At the BLYP level, Co2OS (space group P-6m2) (at p = 10 GPa) shows a density of states N(E) averaged over approximately EF ± 0.2 eV of 0.703 states/eV per atom and an average electron speed at the Fermi level of 1.849 10⁵ m/s. According to GFN1-xTB (tight binding), WNbS2Se2 (space group P3m1) has a density of states N(E) averaged over approximately EF ± 0.2 eV of 0.770 states/eV per atom, an elastic stiffness constant C11 of 139.0 GPa, an elastic stiffness constant C12 of 34.16 GPa, an elastic stiffness constant C13 of 16.19 GPa, an elastic stiffness constant C33 of 93.30 GPa and an elastic stiffness constant C44 of -2.87 GPa. According to GGA-PBEsol, PbCaZrNbO6 (space group F-43m) has a density of states N(E) averaged over approximately EF ± 0.2 eV of 0.321 states/eV per atom. According to GGA-PBEsol, rock-salt HfN has a density of states N(E) averaged over approximately EF ± 0.2 eV of 0.299 states/eV per atom, an average electron speed at the Fermi level of 11.08 10⁵ m/s, a G_Hill of 168.9 GPa, an aggregate Young's modulus Y (VRH) of 425.2 GPa, an elastic stiffness constant C11 of 652.0 GPa and an elastic stiffness constant C12 of 114.7 GPa. As measured, HfN (Fm-3m) has a shear modulus of 202 GPa (cubic), a Young's modulus of 411 GPa (rock salt), a C11 of 679 GPa (295 K, neutron scattering) and a C12 of 119 GPa (295 K, neutron scattering). At the revPBE level, ZrTiV2N4 (space group P2/m) (remark: doubtful) shows a density of states N(E) averaged over approximately EF ± 0.2 eV of 0.537 states/eV per atom. At the GGA-PBE level, GaAs (space group P6_3/mmc) shows a density of states N(E) averaged over approximately EF ± 0.2 eV of 0.469 states/eV per atom, an average electron speed at the Fermi level of 7.672 10⁵ m/s and an energy relative to zinc blende of 357.8 meV atom⁻¹. At the GGA-PBEsol level, TiWSi4 (space group F222) ((001) biaxial strain, ε = +1.6%) shows a density of states N(E) averaged over approximately EF ± 0.2 eV of 0.334 states/eV per atom, an E(ε) − E(0) of 6.468 meV atom⁻¹ and a mean in-plane stress σ∥ (positive = tensile) of 4.862 GPa. At the GGA-PBE level, hcp Re (space group P6_3/mmc) (at p = 5 GPa) shows a density of states N(E) averaged over approximately EF ± 0.2 eV of 0.858 states/eV per atom and an average electron speed at the Fermi level of 5.440 10⁵ m/s.